First-principles data

MACE-MPA-0 (machine-learned potential) run on monoclinic Co6FeGa3 [P2_1/m, #11], uniaxial strain ε = -1.5% along [100] finished: V/N = 11.7 Å³ per atom
PBEsol run on rhombohedral AgPd4 [R-3m, #166], uniaxial strain ε = +1% along [11-20] finished: V/N = 14.9 Å³ per atom
MACE-MPA-0+D3(BJ) (machine-learned potential) run on trigonal S [P3_221, #154], (11-20) in-plane biaxial strain of +1.5% finished: V/N = 26.2 Å³ per atom [lab value: unstrained S (Fddd): volume 25.52 Å³/atom (diffraction)]
PBEsol run on Cu2Co2PtAl5 [C2/m] finished: V/N = 12.5 Å³ per atom
r2SCAN run on monoclinic BPt4Si [C2/m, #12] finished: V/N = 14.2 Å³ per atom
r2SCAN run on cubic Ag15Cl3P4S16 [I-43d, #220], (110) in-plane biaxial strain of +1.5% (remark: doubtful: the cells may differ in a second way, such as a distortion that only some of them made, so their differences needn't come from the stated change) finished: V/N = 21.8 Å³ per atom [lab value: unstrained Ag15Cl3P4S16 (I-43d): volume 21.49 Å³/atom (diffraction)]
MACE-MPA-0 (machine-learned potential) run on tetragonal GaNaTe2 [P-4m2, #115] finished: V/N = 35.7 Å³ per atom
PBEsol run on cubic K3MoO4 [I-43m, #217] finished: V/N = 18.1 Å³ per atom
r2SCAN run on Pt3Cu4 [R3m], -1% biaxial strain in the (0001) plane finished: V/N = 13.2 Å³ per atom
r2SCAN run on orthorhombic CrPtRuV [Pmmm, #47] finished: V/N = 13.3 Å³ per atom
r2SCAN run on monoclinic ordered CsK0.5Rb0.5Te3 [Cm, #8] finished: V/N = 43.7 Å³ per atom
r2SCAN+D3(BJ) run on monoclinic SSe2 [P2_1, #4], P = 2 GPa finished: V/N = 24.1 Å³ per atom
r2SCAN run on bct In finished: V/N = 26.3 Å³ per atom [lab value: volume 25.49 Å³/atom (diffraction)]
r2SCAN run on cubic Cr3MnPt12 [Im-3m, #229] finished: V/N = 14.8 Å³ per atom
PBEsol run on rhombohedral Al4Co2Pt [R3m, #160], R3m ordering, 75% unlike pairs finished: V/N = 13.5 Å³ per atom
PBEsol run on trigonal C4Nb6TaW [P3m1, #156] finished: V/N = 13.6 Å³ per atom